First-principles data

## Th3P4-type La3Te4
PBEsol results
E_f: -1.62 eV per atom

## zircon-type yttrium arsenate
SCAN results
average volume per atom: 13.1 A^3/atom
expt.: volume = 12.40 Å³/atom (diffraction)

## Ba6SbB3S12 in P2_1/c
B3LYP results
remark: it relaxed far from the starting structure
unit cell dimension a: 13.312 Å
b-axis lattice constant: 21.540 Å
c-axis lattice parameter: 8.767 Å
angle between the a and c axes: 102.68 deg

## cubic rubidium hexabromostannate
PBE results
theoretical lowest direct bandgap: 1.31 eV